Simulation summary

When unstrained SiO2 (P42/mnm) is measured, the optical gap is 8.75 eV (single crystal, 290 K, optical absorption threshold). When SiO2 [P2_1] (+3% [100]/[010] shear strain) is calculated with r2SCAN, the computed Eg^dir is 6.317 eV.
We ran SG4 on MgGeS3 [Pnma] and found that its E_onset (α = 10 μm⁻¹) is 1.245 eV, its reflectance at 589 nm is 40.13 %, its n(589 nm) is 3.402, its k at 589 nm is 1.831, its n(193 nm) is 2.124 and its k at 193 nm is 2.360.